| compound | space group | experimental value | functional | remark | magnetization M [Bohr magnetons per atom] |
|---|---|---|---|---|---|
| beta-tungsten oxide (W10O29) | - | - | BLYP | - | 0.00 |
| manganese(II) metasilicate clinopyroxene | - | - | r²SCAN+rVV10 | in its own antiferromagnetic order | 0.00 |
| NiCr2O4 | Fd-3m | saturation moment per atom 0.0471 μB (spinel) | DFT (PBE) | - | 0.57 |
| BaSm2CuO5 | Pnma | - | PBE+D3 | in its own antiferromagnetic order; 4f moments left out | 0.00 |
| EuMnO3 | Pnma | - | HSE06+D3 | - | 0.40 |
| orthorhombic gadolinium manganite | Pnma | - | rev-vdW-DF2 | - | 0.60 |
| A15 V3Sn | Pm-3n | - | AM05 | - | 0.00 |
| Heusler Co2TiAl | Fm-3m | saturation moment per atom 0.1875 μB (5 K, SQUID magnetometry) | rev-vdW-DF2 | - | 0.25 |
| tetragonal europium(III) vanadate | I4_1/amd | - | HSE06+D3 | - | 1.00 |
| Heusler Mn2VAl | - | saturation moment per atom 0.485 μB (L21, 5 K) | revTPSS | - | 0.50 |
| cubic iron monogermanide | - | saturation moment per atom 0.5 μB (B20, bulk, field-saturated helimagnet) | LAK | in its own antiferromagnetic order | 0.00 |
| CaIrO3 | Cmcm | saturation moment per atom 0.008 μB (polycrystal, 5 K, SQUID magnetometry) | RPBE | in its own antiferromagnetic order | 0.00 |
| RuO2 | P42/mnm | - | r2SCAN meta-GGA | in its own antiferromagnetic order | 0.00 |
| tetragonal Mn3Ta2O8 | I4_1/a | - | DFT (PBE) | in its own antiferromagnetic order | 0.00 |
| MnPt | P4/mmm | - | r2SCAN meta-GGA | in its own antiferromagnetic order | 0.00 |
| rutile manganous fluoride | P4_2/mnm | - | SCAN | in its own antiferromagnetic order | 0.00 |
| LaNi12B6 | Cmc21 | - | MS2 | - | 0.00 |
| rhombohedral copper(I) chromite | R-3m | - | HSE06+D3 | in its own antiferromagnetic order | 0.00 |
| hexagonal La5Ge3 | P6_3/mcm | - | r²SCAN0 | - | 0.19 |
| trigonal EuCd2P2 | P-3m1 | saturation moment per atom 1.38 μB (trigonal CaAl2Si2-type, 1.8 K, magnetometry) | PBE0 | - | 1.40 |
| L12 Zr3Al | - | - | optB88-vdW | - | 0.00 |
| lawrencite (iron dichloride) | R-3m | saturation moment per atom 1.467 μB (single crystal, in a saturating field, 4.2 K, saturation magnetisation above the metamagnetic transition) | revPBE+D3 | D3 may have made this false; in its own antiferromagnetic order | 0.00 |
| filled skutterudite PrFe4P12 | - | - | rev-vdW-DF2 | 4f moments left out | 0.00 |
| Cu3Au-type HfRh3 | - | - | revPBE+D3 | - | 0.00 |